DFT results

formula & symmetry & functional & result & observed \\
\hline
Rb & Im$\bar{3}$m, #229 & r²SCAN0 & lattice parameter a 5.768 Å & a = 5.63 Å (bcc) \\
Na$_3$Si$_{17}$ & Fd$\bar{3}$m, #227 & PBE0 & lattice parameter a 14.679 Å & a = 14.712 Å (clathrate-II, 300 K, synchrotron powder XRD) \\
O$_4$Os & C2/c, #15 & HSE06+D3 & lattice parameter a 9.321 Å; b lattice parameter 4.482 Å; c lattice constant 8.576 Å; crystallographic angle β 116.65 deg & - \\
B2 AlRu & Pm$\bar{3}$m, #221 & DFT-HSE06 & lattice parameter a 2.970 Å & a = 2.992 Å (quoted from Fleischer et al.) \\
Sr-åkermanite (MgO$_7$Si$_2$Sr$_2$) & - & revPBE+D3 & lattice parameter a 8.031 Å; c lattice constant 5.185 Å & a = 8.01, c = 5.164 Å (powder X-ray diffraction) \\
C15 Al$_2$Sc & Fd$\bar{3}$m, #227 & vdW-DF3-opt2 & lattice parameter a 7.543 Å & a = 7.579 Å (MgCu2 type) \\
monoclinic GaSe$_2$Tl & - & r²SCAN+D4 & lattice parameter a 10.891 Å; b lattice parameter 10.876 Å; c lattice constant 16.156 Å; crystallographic angle β 100.65 deg & a = 10.772, b = 10.771, c = 15.636 Å (monoclinic layered, literature crystal structure, on the paper's own axes) \\
Ru$_3$Sn$_7$ & Im$\bar{3}$m, #229 & HSE06+D3 & lattice parameter a 9.212 Å & a = 9.351 Å (Ir3Sn7 type (D8f)) \\